Crystal, Space group, System, Functional, Remark, Result, experiment
SrCu4As2, R-3m, -3% biaxial strain in the (0001) plane, DFT (PBEsol), -, volume 15.9 Å³ per atom, unstrained SrCu4As2 (R-3m): volume = 17.08 Å³/atom (diffraction)
YSi2TaO8, I-4m2, -, DFT (PBE), -, lattice constant a 6.727 Å; lattice constant c 5.987 Å; density 5.565 g/cm³; mean distance to the nearest neighbour 1.732 Å; shortest distance from Ta to its first shell of neighbours 2.113 Å; longest distance from Ta to its first shell of neighbours 2.185 Å, -
ZrTiVN3, P3m1, -, DFT (r2SCAN), -, volume 10.1 Å³ per atom, -
AgAl2S4, I4/mmm, -, DFT (PBE), -, volume 21.9 Å³ per atom, -
NbMo, Pm-3m, -, DFT (r2SCAN), -, density of states within about 0.2 eV of the Fermi level 0.551 states/eV per atom; mean Fermi velocity 8.794 10⁵ m/s; energy relative to the P2/m structure -65.74 meV/atom, -
Hf2TiNbN4, Cmmm, -0.5% biaxial strain in the (001) plane, SevenNet-0 (machine-learned potential), -, "energy relative to the unstrained cell 0.678 meV/atom; mean in-plane stress, positive in tension -1.939 GPa", -
Ge4Si3C3, R3m, at 3 GPa, DFT (PBEsol), -, change in volume -3.167 %, -
YInN2, P4/nmm, "+1.5% biaxial strain in the (001) plane, other dimensions held", DFT (PBE), -, "energy relative to the unstrained cell 6.189 meV/atom; mean in-plane stress, positive in tension 4.550 GPa", -
NaCl-type lanthanum monoxide, -, -, DFT (PBE), -, density of states within about 0.2 eV of the Fermi level 0.524 states/eV per atom, -
LaScAl2O6, R3, -, DFT (PBE), -, formation energy -3.24 eV per atom, -
SrPbO3, I4/mcm, -, DFT (PBE), -, calculated smallest direct gap 0.172 eV, SrPbO3 (Pnma): band gap = 1.76 eV (optical)
MnP-type PdSi, Pnma, +1.5% biaxial strain in the (001) plane, DFT (PBE), -, longest distance from Si to its first shell of neighbours 2.833 Å; strain normal to the (001) plane -1.597 %, -
AuFeOTe, Cmme, -, DFT (r2SCAN), doubtful: it includes the strain energy of another functional's geometry, formation energy -0.44 eV per atom, -
TiSSe, P-3m1, "+2% uniaxial strain along [1-100], other dimensions held", GFN1-xTB (tight binding), doubtful: it relaxed to a cell whose proportions differ from the given one's by over 8%, "density of states within about 0.2 eV of the Fermi level 0.630 states/eV per atom; energy relative to the unstrained cell 2.587 meV/atom; uniaxial stress, positive in tension 1.882 GPa", -
GaScO3, Cm, +1.8% shear strain between [001] and [010], DFT (PBEsol), doubtful, hole mass (harmonic mean over directions) 2.048 m_e, -
TiMoCoAu, P4mm, +1.6% biaxial strain in the (001) plane, PET-OMAD-S (machine-learned potential), -, "energy relative to the unstrained cell 7.227 meV/atom; mean in-plane stress, positive in tension 5.023 GPa", -